Calculated properties

| compound | symmetry | case | functional | remark | ω$_{max}$(Γ) [cm^-1] | expt. |
|---|---|---|---|---|---|---|
| BeZnTe2 | Pmn21 | -1.2% uniaxial strain along [001] | r²SCAN | without LO-TO splitting | 480 | - |
| TiMo$_3$S$_2$Se$_6$ | P3m1, #156 | -1.5% isotropic strain within the (0001) plane | rVV10 | without LO-TO splitting | 408 | - |
| ordered Ba$_{0.5}$Ca$_{0.5}$ZnGe | P-3m1, #164 | - | PBEsol | without LO-TO splitting | 217 | - |
| ZrAuZn$_2$ | Fm-3m, #225 | - | PBEsol | without LO-TO splitting | 215 | - |
| ordered Hg$_{0.25}$Zn$_{0.75}$S | Cm, #8 | pressure: 2 GPa | HSE06 | without LO-TO splitting | 341 | - |
| ordered CaMgSi$_{0.5}$Ge$_{0.5}$ | Pmc2$_1$, #26 | same cell size and shape as Sr$_2$Mg$_2$SiGe | r²SCAN | without LO-TO splitting | 254 | - |
| MgGa$_2$Se$_4$ | P-42m, #111 | - | HSE06 | without LO-TO splitting | 295 | - |
| BaCdS$_2$ | R-3m, #166 | - | PET-OMat-S (machine-learned potential) | without LO-TO splitting | 378 | - |
| CaSbNO$_2$ | Ima2, #46 | - | r²SCAN | without LO-TO splitting | 883 | - |
| Al$_4$TiGeO$_{10}$ | Amm2, #38 | same cell size and shape as Al$_4$HfTiO$_{10}$ | r²SCAN | without LO-TO splitting | 849 | - |
| HfRu2TiO8 | Cmmm | - | PBEsol | without LO-TO splitting | 771 | - |
| Pb$_2$CdSSe$_2$ | Imm2, #44 | - | PBEsol | without LO-TO splitting | 190 | - |
| hcp Fe | P6$_3$/mmc, #194 | +0.75% isotropic strain within the (11-20) plane | HSE06 | without LO-TO splitting | 328 | - |
| tellurantimony (Sb$_2$Te$_3$) | - | +3.6% [11-20]/[0001] shear strain | MACE-MPA-0+D3(BJ) (machine-learned potential) | without LO-TO splitting | 173 | unstrained Sb2Te3 (rhombohedral layered tetradymite type, R-3m): highest zone-centre phonon = 165.3 cm⁻¹ (single crystal, 300 K, Raman spectroscopy) |
| Pb$_5$GeSe$_6$ | C2/m, #12 | - | PBEsol | without LO-TO splitting | 149 | - |
| Fe$_4$HfSi$_3$ | P4/mmm, #123 | -2% isotropic strain within the (001) plane | MACE-MPA-0 (machine-learned potential) | without LO-TO splitting | 355 | - |
| YAl$_3$N$_4$ | I-42m, #121 | same cell size and shape as YGa$_3$N$_4$ | r²SCAN | without LO-TO splitting | 634 | - |
| TaTi$_3$CN$_3$ | P4mm, #99 | - | PBEsol | without LO-TO splitting | 685 | - |
| Ba2GaO3Cl | P4/nmm | on the lattice of Ba2ScO3Cl | PBEsol | without LO-TO splitting | 616 | - |
| CsH$_2$N | Cm, #8 | biaxially strained by +2% in the (100) plane, cell otherwise fixed | r²SCAN | without LO-TO splitting | 3435 | - |
| Pt$_3$S | Cmcm, #63 | - | HSE06 | without LO-TO splitting | 397 | - |
| MgTlO$_6$I | P312, #149 | - | HSE06 | without LO-TO splitting | 744 | - |
| ordered CuGa$_{0.5}$Al$_{0.5}$Se$_2$ | I-4, #82 | +1.8% [110]/[001] shear strain | PET-OMAD-S (machine-learned potential) | without LO-TO splitting | 342 | - |
| SrMgAg$_5$ | I-4m2, #119 | under uniaxial strain of +1.5% in the [001] direction | PBEsol | without LO-TO splitting | 257 | - |
| PdCuAsO | P4/nmm, #129 | - | HSE06 | without LO-TO splitting | 516 | - |
| SrBiBO$_4$ | C2/m, #12 | - | PBEsol | without LO-TO splitting | 1295 | - |
| Ca$_2$Ni$_3$P$_4$ | P-4m2, #115 | - | PBEsol | without LO-TO splitting | 389 | - |
| ordered Ge$_{0.5}$Si$_{0.5}$C | P-6m2, #187 | pressure: 1.5 GPa | rev-vdW-DF2 | without LO-TO splitting | 922 | - |
| ZrInAl$_2$ | I-4m2, #119 | - | HSE06 | without LO-TO splitting | 312 | - |
| Mg$_4$ZnSn | P4/mmm, #123 | - | PBEsol | without LO-TO splitting | 242 | - |
| SrMgAu$_2$Si$_2$ | P-3m1, #164 | - | PET-OMat-S (machine-learned potential) | without LO-TO splitting | 266 | - |
| ScInS$_3$ | P2$_1$/m, #11 | - | r2SCAN+D3(BJ) | without LO-TO splitting | 386 | - |